Simulation summary

HfZrSnO6 (#156), at 7.5 GPa by WC => calculated smallest direct gap 3.039 eV
HfZrCN (#160) by r2SCAN meta-GGA => density of states within about 0.2 eV of the Fermi level 0.232 states/eV per atom, mean Fermi velocity 8.856 10⁵ m/s
MoVS3Se (#156) by PBE+D3(BJ) => density of states within about 0.2 eV of the Fermi level 0.237 states/eV per atom, spin polarisation near the Fermi level -30.27 %, largest spin moment on one atom 0.726 μB
Ge2SeTe (#166) by DFT (PBEsol) (remark: doubtful: the gap is so narrow that the bands may be crossed or inverted) => calculated band gap 0.1 eV
K5NaSe3 (P-62m), at 6 GPa by DFT (PBE) => lattice constant a 8.465 Å, lattice constant c 4.051 Å, density 3.008 g/cm³, mean distance to the nearest neighbour 2.944 Å, shortest distance from Na to its first shell of neighbours 2.650 Å, longest distance from Na to its first shell of neighbours 2.650 Å
rock-salt PbSe by GFN1-xTB (tight binding) => volume 26 Å³/atom; vs experimental value: volume = 28.45 Å³/atom (120 K, diffraction)
RuCoSi4 (#123), at 4 GPa by DFT (PBE) => lattice constant a 3.706 Å, lattice constant c 5.940 Å, density 5.542 g/cm³, mean distance to the nearest neighbour 2.319 Å, shortest distance from Ru to its first shell of neighbours 2.464 Å, longest distance from Ru to its first shell of neighbours 2.464 Å
MgHg4S5 (I-4m2) by DFT (PBEsol) => elastic constant C44 24.26 GPa, Poisson's ratio (Hill average) 0.377, longitudinal speed of sound in a polycrystal 3.493 km/s, transverse speed of sound in a polycrystal 1.555 km/s, elastic Debye temperature 179.2 K
ThCr2Si2-type KNi2Se2 (#139), at 4.5 GPa by PET-MAD-S 1.6 (machine-learned potential) => volume 18 Å³/atom; vs experimental value: KNi2Se2 (I4/mmm) at ambient pressure: volume = 20.49 Å³/atom (300 K, diffraction)
TaNbCo4 (#166), spins ferromagnetic by r2SCAN meta-GGA => density of states within about 0.4 eV of the Fermi level 0.985 states/eV per atom, spin polarisation near the Fermi level 1.49 %, largest spin moment on one atom 1.430 μB
Ru3Ni (#187), +1% biaxial strain in the (0001) plane by PET-OMat-S (machine-learned potential) (remark: without LO-TO splitting) => top optical phonon 271 cm-1
Mn3FeNi12 (P4/mmm) by DFT-LDA => density of states within about 0.4 eV of the Fermi level 1.051 states/eV per atom, spin polarisation near the Fermi level 11.48 %, largest spin moment on one atom 2.810 μB